Calculated properties

| crystal | symmetry | system | method | remark | result | observed |
|---|---|---|---|---|---|---|
| Si2Bi3PO14 | P1 | - | DFT (PBEsol) | - | enthalpy of formation -1.53 eV/atom | - |
| O4RbTc | I41/a, #88 | at a pressure of 3 GPa | BLYP | doubtful | hole conductivity effective mass (directional harmonic mean) 4.259 m_e | - |
| Al2O5Si | C2/c, #15 | - | SCAN | doubtful: it includes the strain energy of another functional's geometry | enthalpy of formation -3.23 eV/atom | Al2O5Si (sillimanite, Pnma): formation enthalpy = -623.7 kcal/mol (298 K) |
| Al6N5P | P-6m2, #187 | - | HSE06@PBE | - | computed energy gap 2.24 eV | - |
| Ge2NbNi2Zr | Pm, #6 | - | DFT (PBE) | - | atomic volume 15.1 A^3/atom | - |
| B3CaCoO7 | Cmme, #67 | - | DFT (r2SCAN) | - | magnetic moment 0.00 μB per atom | - |
| C3Ga4 | R-3m, #166 | - | AM05 | - | enthalpy of formation 0.53 eV/atom | - |
| berlinite (AlPO4) | P3221 | -3% uniaxial strain along [11-20] | DFT (PBEsol) | - | atomic volume 12.9 A^3/atom | unstrained AlPO4 (P3221): volume = 12.88 Å³/atom (298 K, diffraction) |
| AlBN2 | R3m, #160 | - | MACE-MPA-0 (machine-learned potential) | - | atomic volume 8.3 A^3/atom | - |
| P4Zn | P41212, #92 | under uniaxial strain of -2.4% in the [100] direction | PBE0@PBE | - | computed energy gap 1.93 eV | - |
| BiSbSeTe2 | - | ultrathin sheet, -3% in-plane biaxial strain | PBE0@PBE | doubtful: the step to a band edge, which was taken from another method's bands, may not hold here | valence band maximum below the vacuum level 5.23 eV | - |
| CdCu3O4 | Pm-3m | - | PET-OMat-S (machine-learned potential) | - | atomic volume 10.8 A^3/atom | - |
| Ge2LaO8Ta | I-4m2, #119 | lattice fixed to that of LaSi2TaO8 | DFT (PBE) | doubtful | computed energy gap 3.46 eV | - |
| Al3In3N5P | P3m1, #156 | -0.75% (0001) biaxial strain | DFT (PBEsol) | - | atomic volume 14.2 A^3/atom | - |
| Mo2W5 | Fmmm, #69 | under uniaxial strain of +3.6% in the [010] direction | LDA (VWN) | - | DOS near EF (about ±0.2 eV) 0.559 states/eV per atom | - |
| Ti | P6/mmm, #191 | - | DFT (PBE) | - | min. optical phonon freq. at Γ (imag. as negative) 135.4 1/cm | - |